cubic MoHf [#221] was studied in DFT-r2SCAN, where its enthalpy of formation equals 0.1 eV atom⁻¹.
Within DFT-r2SCAN, tetragonal IrO2 [#136] (plane: (0 0 1), along: 1 1 0) is found to have an ideal shear strength (ISS) of 42.8 GPa and a critical shear strain γc at peak stress of 40 %.
The (0001) surface of BaNi3Ir2O12 [P-3] was studied in DFT-r2SCAN, where its specific surface energy equals 0.9 J/m2.
Within DFT-r2SCAN, tetragonal CaBa2Se [#129] is found to have an enthalpy of formation of -1.1 eV atom⁻¹.
ZrCo3Rh4 [I4/mmm] was studied in DFT-r2SCAN, where its enthalpy of formation equals -0.2 eV atom⁻¹.
Ir5Bi [P21/m] was studied in DFT-r2SCAN, where its enthalpy of formation equals 0.0 eV atom⁻¹.
A (331) slab of cubic PbHgPd2 [#225] was studied in DFT-r2SCAN, where its specific surface energy equals 0.7 J/m2.
Within r2SCAN+rVV10, orthorhombic ReBr2Cl2 [#43] is found to have an elastic shear modulus of 15 GPa and an elastic modulus (E) of 39 GPa.
Within r2SCANh, tetragonal Fe2Mn2Zn4Sm4Ba4O21 [#115] is found to have an enthalpy of formation of -2.6 eV atom⁻¹.
Within r2SCAN+rVV10, ScNiAg3Bi3 [Pmm2] is found to have a net spin moment of 0.0 Bohr magnetons per atom.
Within DFT-r2SCAN, a (110) slab of tetragonal Na7K2Sb3 [#139] is found to have a specific surface energy of 0.4 J/m2.
Within DFT-r2SCAN, tetragonal Mn2BaAs2 [#139] is found to have a highest magnetic moment on any atom of 3.94 μB, a net magnetization of 0.00 T and an E(lowest non-FM order) − E(FM) of -441.2 meV per magnetic atom. When it is measured, the ordered moment is 3.88 μB (tetragonal ThCr2Si2-type, for Mn, 10 K, neutron powder diffraction).
Nb2Cr4C3 [Pnma] was studied in DFT-r2SCAN, where its theoretical density equals 6.85 g/cm3, its ΔE vs. competing phases equals 60 meV/atom, its cohesive energy equals 5.74 eV atom⁻¹ and its N(EF) equals 0.22 per eV per atom.
orthorhombic SnPtV2Sb2 [#63] was studied in DFT-r2SCAN, where its V/N equals 21 Å³/atom.
Within DFT-r2SCAN, PrCo3Cu2 [P6/mmm] is found to have an elastic shear modulus of 50 GPa and an elastic modulus (E) of 130 GPa.
Within DFT-r2SCAN, trigonal In3YO6 [#157] is found to have a theoretical density of 6.47 g/cm3, a ΔE vs. competing phases of 53 meV/atom and a cohesive energy of 5.14 eV atom⁻¹.
Within DFT-r2SCAN, orthorhombic Pt4Zr3Th [#51] is found to have an enthalpy of formation of -1.2 eV atom⁻¹.
Sc6ReAs2 [P-62m] was studied in DFT-r2SCAN, where its net spin moment equals 0.0 Bohr magnetons per atom.
Within DFT-r2SCAN, FeSi3 [Pmmm] is found to have an enthalpy of formation of -0.1 eV atom⁻¹.
Within r2SCAN+rVV10, triclinic ZrHPO4F2 [#2] is found to have a B0 of 29 GPa.
triclinic Mg3O5Se [#2] was studied in r2SCAN+rVV10, where its enthalpy of formation equals -2.3 eV atom⁻¹.
orthorhombic CoTaB2 [#62] was studied in DFT-r2SCAN, where its net spin moment equals 0.0 Bohr magnetons per atom.
Within DFT-r2SCAN, Mn4CoGe [Cmmm] is found to have a V/N of 14 Å³/atom.
orthorhombic Fe4S3 [#33] was studied in r2SCAN+rVV10, where its enthalpy of formation equals -0.4 eV atom⁻¹.
cubic Be3P2 [#206] was studied in diffusion Monte Carlo on cohesion (with LDA's fixed nodes, against r2SCAN), where its ΔE_coh (DMC − DFT) equals -0.31 eV atom⁻¹.
triclinic VCu2S2 [#1] was studied in r2SCAN+rVV10, where its enthalpy of formation equals -0.6 eV atom⁻¹.
rhombohedral GaZnNi3CoTi2 [#160] (double counting: fixed, bands: pbesol, kelvin: 600) was studied in PBEsol+DMFT at 600 K with a fixed double counting, paramagnetic, where its DMFT bandgap Eg in the PM phase equals 0.0 eV, its ratio of the DMFT effective mass to the band mass equals 1.36, its DMFT Sommerfeld coefficient per mole of formula units equals 13.8 mJ/(mol K²), its largest long-time local moment (z component, paramagnetic DMFT) equals 0.29 μB and its maximum instantaneous local moment along a single axis (DMFT) equals 1.62 μB.
Within DFT-r2SCAN, orthorhombic SnZrBaO5 [#38] is found to have a theoretical density of 6.31 g/cm3, a ΔE vs. competing phases of 132 meV/atom and a cohesive energy of 5.98 eV atom⁻¹.
La4NiTi2N7 [P42/mmc] was studied in DFT-PBEsol, where its B0 equals 142 GPa.
Within DFT-r2SCAN, B1 ZnO is found to have a theoretical density of 6.96 g/cm3 and a cohesive energy of 3.69 eV atom⁻¹. When it is measured, the density is 6.91 g/cm³ (rock salt). When ZnO (P63mc) is measured, the cohesive energy is 3.8 eV per atom (heat of atomization, solid oxide).
Within r2SCAN+DMFT at 600 K with a fixed double counting, paramagnetic, orthorhombic PtNi4Co3 [#38] is found to have a DMFT bandgap Eg in the PM phase of 0.0 eV, a maximum instantaneous local moment along a single axis (DMFT) of 1.71 μB and a largest long-time local moment (z component, paramagnetic DMFT) of 1.13 μB.
Within r2SCAN+U, orthorhombic GaFeNiO4 [#74] is found to have a theoretical minimum direct energy gap of 2.22 eV.